Simulation summary

Rh5Zn [P4/mmm], under biaxial strain of +0.8% in the (001) plane by HSE -> cell volume per atom 13.6 Å³/atom
Zr4GaSnC2 [P-6m2] by HSE03 -> frequency of the lowest Γ-point optical mode (negative values denote imaginary frequencies) 70.40 1/cm
NaNCO [R-3], at 4 gigapascals by GGA-PBEsol -> cell volume per atom 14.8 Å³/atom
Zn2GeSiSbP3 [P1] by PET-MAD-S 1.6 (machine-learned potential) -> G_Hill 43.87 GPa, Young's modulus (Voigt–Reuss–Hill average) 109.2 GPa, ν (Hill average) 0.245, longitudinal wave speed cL in a polycrystal 5.465 km s⁻¹, isotropic aggregate VS 3.177 km s⁻¹, θD^el 378.6 K
Hg2Zn2Se3Te [Pm] by PET-OMAD-S (machine-learned potential) -> formation enthalpy -0.36 eV atom⁻¹
BaHSCl [P6_3mc] by HSE -> cell volume per atom 27.1 Å³/atom
BaNi3Li2 [P6/mmm], in the unit cell of BaNi3Zn2 by r²SCAN -> magnetic moment per atom 0.00 Bohr magnetons per atom
β-gallium selenide, at 1 gigapascals by DSH -> calculated energy gap 1.98 eV; vs expt.: GaSe (hexagonal, P63/mmc) at ambient pressure: band gap = 2.09 eV
Na2SrGeCl6 [R3] by MACE-MPA-0 (machine-learned potential) -> cell volume per atom 28.0 Å³/atom
BaCa4Bi2O2 [Pmm2] by HISS+SOC -> electron band mass 0.16 m0
Li2ZnGeTe4 [I-42m] by DD-PBE0 -> calculated energy gap 1.20 eV
aluminum antimonide [P6_3/mmc] by LDA -> cell volume per atom 22.8 Å³/atom; vs expt.: AlSb (F-43m): volume = 28.86 Å³/atom (diffraction)